formula, space group, case, expt., functional, remark, volume [Å³/atom]
orthorhombic Ru5Mo, "Cmmm, no. 65", -, -, HSE06 hybrid DFT, -, 13.6
tetragonal AsGaO2S, "P4mm, no. 99", -, -, MACE-MPA-0 (machine-learned potential), -, 14.4
elpasolite CrKCs2F6, -, -, volume = 18.25 Å³/atom (diffraction), r2SCAN meta-GGA, -, 18.2
monoclinic Ni3Pt5Co2, "C2/m, no. 12", -, -, EAM (force field), -, 12.7
Cu12Zn3Sn, P4/mmm, at 16 GPa, -, DFT (PBEsol), -, 11.3
tetragonal Ga2CuPd, "P4/mmm, no. 123", -, -, DFT (PBEsol), -, 13.8
Ir2Te, P63/mmc, -, -, HSE06 hybrid DFT, -, 18.3
cubic SnCoTiLi, "F-43m, no. 216", -, -, PET-OMat-S (machine-learned potential), -, 14.3
tetragonal NbHfO4, "P-42_1m, no. 113", -, -, DFT (PBEsol), -, 12.1
hexagonal Tl3AgAu2Ca3, "P-62m, no. 189", -1.5% (0001) biaxial strain, -, r2SCAN meta-GGA, -, 24.2
MgZnS2, P-4m2, -0.75% biaxial strain in the (001) plane, -, DFT (PBEsol), -, 20.7
monoclinic MnIr4, "C2/m, no. 12", P = 2 GPa, -, r2SCAN meta-GGA, -, 14.0
monoclinic Mo4ZrHfO16, "C2, no. 5", +1% (001) biaxial strain, -, r2SCAN meta-GGA, -, 13.1
tetragonal In7P5As2, "I-4m2, no. 119", +4.5% (100) biaxial strain, -, r2SCAN meta-GGA, -, 28.2
monoclinic TaBiBa2O6, "C2/m, no. 12", -, -, PET-OMat-S+D3(BJ) (machine-learned potential), -, 15.9
monoclinic Al5PtNi2Co2, "P2/m, no. 10", -, -, r2SCAN meta-GGA, -, 12.1
V3Cr2, I4/mmm, -, -, DFT (PBEsol), -, 12.1
monoclinic Bi3Ba2Au8As, "Pm, no. 6", -, -, MACE-MPA-0 (machine-learned potential), doubtful: it relaxed to a cell whose proportions differ from the given one's by over 8%, 26.5
cubic Zn2CuRu, "Pm-3m, no. 221", -, -, DFT (PBEsol), -, 12.8
tetragonal InCuCo, "I4mm, no. 107", P = 12 GPa, -, HISS, -, 12.9
monoclinic Cd2IrSr2, "C2/m, no. 12", -, -, r2SCAN meta-GGA, -, 28.5
AgNSiO, Cmcm, -, -, rVV10, -, 17.6
hexagonal AlPdMg2, "P6_3/mmc, no. 194", -, -, HSE06 hybrid DFT, -, 18.0
tetragonal ZnIr4Co, "P4/mmm, no. 123", -, -, DFT (PBEsol), -, 13.4
Sn4S5Te3, P3m1, -2% uniaxial strain along [1-100], -, rev-vdW-DF2, -, 26.0
CuBS2, I-42d, -, -, DFT (PBEsol), -, 13.8
1T-HfS2, P-3m1, -, -, rev-vdW-DF2, -, 21.9
CaIn2CdCl6, R3, -, -, DFT-LDA, -, 26.3
orthorhombic Lu2MgO4, "Cmce, no. 64", -, -, SevenNet-l3i5 (machine-learned potential), -, 12.1
tetragonal Pt4Hf3, "I4/mmm, no. 139", -, -, DFT (PBEsol), -, 17.6
cubic SnGe5N8, "F-43m, no. 216", -, -, rev-vdW-DF2, -, 10.9
monoclinic TiCdBaSe4, "P2_1/m, no. 11", -, -, DFT (PBEsol), -, 27.5